## KCaSb in P4/nmm
GGA-PBEsol results
refractive index n (λ = 193 nm): 1.004
imaginary refractive index (193 nm): 1.245
static refractive index n(0) averaged over directions: 2.500

## MgSn4Se5 in R-3m, +0.5% biaxial strain in the (0001) plane
PET-OMat-S (machine-learned potential) results
ΔE vs. the undeformed cell: 0.238 meV per atom
avg. in-plane stress (+ = tension): 0.286 GPa

## VTaCSe2 in P3m1, -0.75% biaxial strain in the (11-20) plane
r2SCAN+D3(BJ) results
softest optical mode frequency at q = 0 (negative if unstable): 108.4 1/cm

## CdGa2SiN4 in I-42m, at 10 GPa
HSE results
remark: without LO-TO splitting
highest phonon wavenumber at q = 0 (without LO–TO splitting): 883 1/cm

## SrMgC4 in Cmmm
r²SCAN results
average volume per atom: 17.0 Å3/atom

## Zn2SnGeAs4 in I-4
HSE results
calculated E_gap: 0.82 eV

## BeZnGe2P2As2 in P1
r²SCAN results
calculated E_gap: 1.16 eV

## WZrTa2Ge2 in I4mm
r2SCAN+SOC results
average volume per atom: 17.5 Å3/atom

## ordered GeTe1.5Se0.5 in Cm
optB88-vdW results
remark: doubtful: it includes the strain energy of another functional's geometry
enthalpy of formation: 0.00 eV per atom

## ScInBiO2 in I4mm
HSE results
calculated E_gap: 0.00 eV

## AlSnTe3 in P-31m, -2% biaxial strain in the (0001) plane
HSE results
calculated E_gap: 1.15 eV

## Sc3AsS2 in C2/m
r²SCAN results
average volume per atom: 18.6 Å3/atom

## MgZn2O3 in I4/mmm, at 6 GPa
HSE results
calculated smallest direct gap: 4.712 eV
measured: MgZn2O3 (alloy, P63mc): band gap = 3.99 eV (film, optical transmission)

## Sc3Co6Cd2In in C2/m
PET-OMat-S (machine-learned potential) results
Debye characteristic temperature from elastic data: 350.9 K

## hexagonal Ga2S3, +2% biaxial strain in the (0001) plane, other dimensions held
MACE-MPA-0 (machine-learned potential) results
ΔE vs. the undeformed cell: 3.847 meV per atom
avg. in-plane stress (+ = tension): 1.236 GPa

## BaAlBSnO6 in R3
MACE-MPA-0 (machine-learned potential) results
remark: doubtful: the cell and its end members may not have kept one structure
BaB2SnO6–BaAl2SnO6 mixing energy (R-3 endmembers as reference): 145.1 meV per atom

## TeP2O6F2 in P-3, +1% biaxial strain in the (0001) plane
SevenNet-0+D3(BJ) (machine-learned potential) results
ΔE vs. the undeformed cell: 0.239 meV per atom
avg. in-plane stress (+ = tension): 0.270 GPa

## CaZn3O4 in P-43m
HSE06+BSE results
index of refraction at 589 nm (excitons included): 2.151

## SrTaNO2 in P4mm
GGA-PBEsol results
remark: without LO-TO splitting
highest phonon wavenumber at q = 0 (without LO–TO splitting): 707 1/cm

## RhPdZnAl in P4mm, at 6 GPa
HISS results
average volume per atom: 13.1 Å3/atom

## CaNi4S4O4 in C2/m
GGA-PBEsol results
remark: doubtful: the cell and its end members may not have kept one structure
CaNi4O8–CaNi4S8 mixing energy (R-3m endmembers as reference): 56.93 meV per atom

## zinc-blende MgSe
WC results
remark: doubtful: it includes the strain energy of another functional's geometry
E − E(NiAs-type): 41.03 meV per atom

## ZrVGe in P4/nmm
OFR2 results
average volume per atom: 16.6 Å3/atom

## CaIn2O4 in Cmcm
DSH results
calculated smallest direct gap: 4.441 eV
measured: CaIn2O4 (orthorhombic, Pnma): band gap = 3.88 eV (powder, diffuse reflectance)